Computed values

We ran DFT (PBE) on GaInAg2Te4 (#40) (+2% biaxial (001) strain at constant perpendicular cell length) and found that its average nearest-neighbor distance ⟨d_NN⟩ is 2.757 Å, its smallest first-neighbour distance of tellurium is 2.715 Å and its longest center-to-vertex distance in the Te coordination polyhedron is 3.037 Å.
We ran PET-MAD-S 1.6 (machine-learned potential) on Re2NbTa (#10) and found that its softest optical mode frequency at q = 0 (negative if unstable) is 98.34 1/cm.
When MgI2 (P42/nmc) is calculated with rVV10, the cell volume per atom is 40 Å³ per atom. As measured, MgI2 (P-3m1) has a volume of 34.18 Å³/atom (150 K, diffraction).
We ran DFT (PBEsol) on tungsten phosphide (#187) and found that its cell volume per atom is 14 Å³ per atom. Experimentally, WP (Pnma) has a volume of 14.39 Å³/atom (diffraction).